rhombohedral InPSZn (#160), gap: HSE06, wavelength: 589, thickness: 500 / an independent-particle absorption spectrum (r2SCAN, shifted to HSE06's gap) / calculated absorption onset offset E_onset − Eg 0.15 eV / real refractive index (589 nm) 2.88 / birefringence at 589 nm 0.061
cubic AsNb3 (#223) / r²SCAN / shear modulus 92 GPa / Young's modulus of elasticity 238 GPa
orthorhombic O7TaY3 (#20) / r2SCAN+rVV10 / atomic volume 13 Å^3/atom [lab value: volume 13.17 Å³/atom (diffraction)]
monoclinic NbS3SeW (#6) / r2SCAN+D4 / atomic volume 20 Å^3/atom
orthorhombic Ac3Cu(010) surface (#63) / RPBE / CO adsorption energy (RPBE) -1.65 eV
orthorhombic BeCd2O3 (#36) / r2SCANh / calculated VBM–CBM gap 2.0 eV
orthorhombic CoFe2Sn3(001) surface (#65) / RPBE / RPBE adsorption energy of O 0.004 eV
Si2BAs (I-42d), interstitial As / the study of a defect (r2SCAN, against HSE06's band edges) / defect formation energy for a midgap Fermi level, minimized over the allowed atomic chemical potentials 5.21 eV / energy to form the interstitial from its elemental reservoir at a mid-gap Fermi level 4.96 eV
tetragonal AgAsCu2Se4(101) surface (#121) / r2SCAN+rVV10 / E_surf 0.5 J/m2
orthorhombic Be2MgTe3 (#36) / an optimally tuned hybrid (PBE-based) / optimally tuned short-range exact-exchange fraction 41.0 % / Wannier spread Ω of the orbital used for tuning 2.75 Å²
orthorhombic AlAsSeZn (#31) / HSE / atomic volume 23 Å^3/atom
Pd25Ge9 (P-3) / r²SCAN / density ρ 10.88 g/cm^3 / energy above the lowest-energy combination of other phases 15 meV per atom / E_coh 4.48 eV per atom / electronic density of states at the Fermi level N(EF) 0.38 per eV per atom
orthorhombic CrFe4(113) surface (#69) / r²SCAN / vacuum work function 4.5 eV
CaAu4Sn12 (Im-3), (100) surface / r²SCAN / vacuum work function 4.3 eV
hexagonal NiPb3Tb5 (#193) / r²SCAN / atomic volume 27 Å^3/atom
6H-perovskite Ba3CaO9Ru2, interstitial Fe (Fe_i) / r²SCAN / binding energy of a single interstitial Fe atom -1.54 eV / excess volume of the cell with one added Fe atom over the pristine cell 20.6 Å3 / change in the cell's net magnetic moment due to a single iron interstitial 4 Bohr magnetons
monoclinic ordered CuGaSe1.5S0.5 (#5) / HSE / calculated VBM–CBM gap 1.6 eV [lab value: CuGaSe1.5S0.5 (alloy, I-42d): optical gap 1.67 eV (absorption)]
Fe5Sn7 (I4mm) / r²SCAN / shear modulus 40 GPa / Young's modulus of elasticity 99 GPa
cubic BaMoO3(211) surface / r²SCAN / E_surf 1.4 J/m2
Pt7In3 (C2/m) / r²SCAN / K0 203 GPa
TbRh2Ge2 (I4/mmm) / r²SCAN / E_form -1.0 eV per atom
rhombohedral Ba2Pt(0001) surface (#166) / RPBE (remark: on (0001), O next to Ba, H to Ba and Pt) / RPBE energy barrier for H2O dissociation from the molecularly adsorbed state 0.28 eV / DFT-RPBE transition state energy for dissociative chemisorption of H2O -0.01 eV / final-state energy EFS for H2O dissociation (adjacent fragments, RPBE) -1.45 eV
monoclinic CdCu2GeSe2Te2 (#5) / the study of doping limits (r2SCAN, against HSE06's band edges) / upper limit of the Fermi level under n-type doping, measured down from the CBM 0.20 eV / E_pin(p-type) − E_VBM -0.02 eV
triclinic AgCu3Ga4Se8 (#1) / HSE06 with spin-orbit coupling where it matters, at 300 K / HSE06 hole DOS mass 0.56 mₑ
trigonal Mo2O8Zr (#163) / r2SCAN+rVV10 / K0 35 GPa [lab value: bulk modulus 17 GPa (α)]
tetragonal Ba2O4Y (#139) / r²SCAN / net spin moment 0.1 μB per atom
orthorhombic perovskite InO3Pr(100) surface / r2SCAN+rVV10 / E_surf 1.5 J/m2
monoclinic Ag2GeHgS2Te2 (#5), neutral vacancy on the Te sublattice (V_Te), μ_Te at the Te-rich limit / r2SCAN+rVV10 / formation energy 1.5 eV
orthorhombic NiPrSi2(101) surface (#63), non-spin-polarized / GGA-PBEsol / vacuum work function 3.9 eV
orthorhombic GeNb (#71) / r²SCAN / shear modulus 76 GPa / Young's modulus of elasticity 195 GPa
tetragonal O4Sr5 (#87) / r²SCAN / E_form -2.6 eV per atom
monoclinic CaGa4O7 (#15) / r²SCAN / E_form -2.3 eV per atom